Compound & Space group & Case & observed & Functional & Calculated minimum direct band gap [eV] \\
\hline
monoclinic SnClBr3 & No. 9 & - & - & GGA-PBEsol & 1.536 \\
monoclinic lithium metaborate & No. 9 & - & LiBO2 (P21/c): optical gap 7.56 eV (vacuum-UV transmission cutoff) & evGW0@r2SCAN & 8.554 \\
tetragonal InAl2PAs2 & No. 119 & 3 GPa & - & DSH & 2.201 \\
monoclinic Cu2MgIn2Se5 & No. 8 & - & - & SCAN0 & 1.680 \\
rhombohedral indium sesquioxide & No. 148 & - & In2O3 (cubic, Ia-3): band gap 2.8 eV & HSE & 2.748 \\
hexagonal WMo2Se2Te4 & No. 187 & (0001)-plane biaxial strain: -4.5%, cell clamped out of plane & - & rev-vdW-DF2 & 0.901 \\
monoclinic sulfuric anhydride & No. 14 & under +3% shear between [001] and [010] & - & rVV10 & 4.831 \\
monoclinic sodium peroxide & No. 12 & - & - & GW (G0W0 from r2SCAN) & 5.474 \\